Computed values

We ran Boltzmann equation in PET-OMAD, on a structure that the potential relaxed and DFT didn't on K2BaSnTe4 in I-42m (temperature: 300) and found that its average κ_L at 300 K (MLIP, BTE) is 0.34 W/(m K), its maximum directional lattice thermal conductivity κ_lat at T = 300 K (BTE with MLIP force constants) is 0.41 W/(m K), its lattice thermal conductivity along the least conductive direction at 300 K (BTE, machine-learned potential) is 0.31 W/(m K), its MLIP-based Boltzmann-transport lattice thermal conductivity anisotropy (highest/lowest direction) at 300 K is 1.33, its isotopically pure mean κ_L at 300 K (MLIP, BTE) is 0.35 W/(m K) and its average phonon linewidth-to-frequency ratio at 300 K from the Boltzmann transport equation with a machine-learned interatomic potential is 6.3 %.
When Na3H3Se2S in P2_1/m is calculated with HSE, the computed band gap is 3.78 eV.
When Li2AuIn in F-43m is calculated with r²SCAN, the formation energy from the elements is -0.52 eV/atom.
When Cs2Al2O3(O2) in C2/m is calculated with r²SCAN+rVV10, the formation energy from the elements is -2.45 eV/atom.
When Li2BaBi2 in I4/mmm is calculated with r²SCAN, the volume per atom is 28.4 Å^3/atom.
We ran r²SCAN on ScPd3Ag in Cmmm and found that its electrical resistivity due to phonon scattering at 300 K in the direction of highest conductivity, calculated with r²SCAN is 5.81 μΩ-cm, its maximum-to-minimum directional resistivity ratio from the r²SCAN functional is 1.63, its electrical resistivity due to phonon scattering at 77 K, calculated with Ziman's formula and the r2SCAN functional is 1.08 μΩ-cm, its phonon-limited (1/ρ)(dρ/dT) at T = 300 K from r2SCAN is 0.36 % per K, its τ_Drude (300 K, r2SCAN) is 38.0 fs and its Drude plasma frequency calculated with r2SCAN is 4.35 eV.
When BiInTe2 in R-3m is calculated with r²SCAN+rVV10, the volume per atom is 32.8 Å^3/atom.
When YCoC2 in Cc is calculated with r²SCAN, the volume per atom is 12.0 Å^3/atom.
We ran r²SCAN+rVV10 on NbTeI in R3m and found that its computed Kane energy at the minimum direct band gap is 2.04 eV.
We ran r²SCAN on Mg2CrB6 in P6/mmm and found that its volume per atom is 9.0 Å^3/atom.
We ran r²SCAN on magnesium metagermanate in Pna2_1 and found that its high-frequency relative permittivity is 3.73, its lowest optical phonon frequency ω_opt(Γ) is 72 cm-1, its top of the phonon spectrum at Γ with the LO–TO correction applied is 804 cm-1 and its mean polar phonon frequency is 88 cm-1.
When marcasite-type FeP2 in Pnnm is calculated with r²SCAN, the magnetic moment is 0.00 Bohr magnetons per atom.
When Heusler ScNi2Al (wavelength: 800, thickness: 10) is calculated with PBE, for the best-conducting or the mean polarisation, the lowest plasmon resonance energy (max-conductivity or avg. polarization) is 14.65 eV.
We ran r²SCAN+rVV10 on AgInP2Se6 in R3 and found that its magnetic moment is 0.00 Bohr magnetons per atom.
We ran a calculation of effective masses (r²SCAN on HSE06's structure, without spin-orbit coupling) on orthorhombic perovskite rubidium niobate and found that its ⟨m_h*⟩ is 2.11 mₑ, its electron density-of-states effective mass is 0.79 mₑ, its effective electron mass m_n* in the direction of lowest mass is 0.46 mₑ, its m*_e along the heaviest axis is 1.27 mₑ, its vertical energy gap from the conduction band edge to the next band up is 0.61 eV and its hole density-of-states effective mass is 3.70 mₑ.
We ran GGA-PBEsol on Hf4Al3 in P6/mmm and found that its full-QHA α_V/3 at 300 K (PBEsol) is 8.4 ×10⁻⁶ K⁻¹ and its PBEsol percentage of the other modes' thermal expansion cancelled at 300 K by phonons that stiffen on expansion is 0.0 %.
We ran r²SCAN+U on O4-LiCoO2 in P63mc and found that its volume per atom is 8.3 Å^3/atom. When LiCoO2 (R-3m) is measured, the volume is 8.06 Å³/atom (diffraction).
When Ba2CaMoO6 in Fm-3m (temperature: 600, bands: hse06, doping: 21) is calculated with Boltzmann transport at a constant relaxation time (r²SCAN's bands fitted to HSE06's, with spin-orbit coupling), the CRTA Seebeck coefficient α at an n-type doping level of 10²¹ cm⁻³ and 600 K is -122 μV K⁻¹, the electron transport effective mass at 600 K and a carrier density of 10²¹ cm⁻³ is 1.07 mₑ, the Fermi surface complexity factor at an electron concentration of 10²¹ cm⁻³ and 600 K is 3.2, the maximum n-type power factor at 600 K (τ = 10 fs) is 39.7 μW/(cm K²), the peak thermoelectric power factor (PF) for electrons along the most favorable axis at 600 K with a constant relaxation time of 10 fs is 39.7 μW/(cm K²) and the peak σS² along the most favorable axis relative to σS² along the least favorable axis at equal n-type doping (600 K) is 1.0.
We ran r²SCAN+rVV10 on Ba3Ca2Au2Te2 in R-3m and found that its magnetic moment is 0.00 Bohr magnetons per atom.
We ran HSE on LiBeAs in P4/nmm and found that its computed minimum vertical gap between the valence and conduction bands is 1.91 eV, its crystal density is 3.52 g cm⁻³ and its formation energy ΔE_cp relative to the most competing phases is -125 meV atom⁻¹. Experiment gives LiBeAs (P4/nmm) a density of 3.41 g/cm³ (ZrSiS type, single crystal).
When Lu2GeS4 in C2/m is calculated with HSE, the computed minimum vertical gap between the valence and conduction bands is 2.39 eV.
When Sr2ScPd7P3 in I-4m2 is calculated with r²SCAN, the hyperbolic bandwidth is 0.18 eV, the C* (CIE L*C*h) is 11, the L* value is 77, the colour coordinate a* is 0.00, the b* color value (+ yellow, − blue) is 11 and the lowest plasma energy ħω_p over all polarisations is 1.25 eV.
We ran r²SCAN+rVV10 on CsMgSb in P6_3/mmc and found that its lowest optical phonon frequency ω_opt(Γ) is 42 cm-1 and its top of the phonon spectrum at Γ with the LO–TO correction applied is 294 cm-1.
We ran r²SCAN on sodium aluminium sulfate in P-4 and found that its ε(0) is 4.7.